Computed values

formula  symmetry  case  functional  V/N [A^3/atom]  expt.
PbSn  Pmma  -  LAK  42.3  -
AuLi2Pd  Fm-3m, #225  -  DFT (LDA)  12.7  -
AlO3Sc  R32, #155  under biaxial strain of +1.5% in the (11-20) plane  DFT-PBEsol  10.2  unstrained AlO3Sc (Pnma): volume 9.30 Å³/atom (diffraction)
γ-AlLiO2  -  -  SevenNet-0+D3(BJ) (machine-learned potential)  10.5  volume 10.52 Å³/atom (diffraction)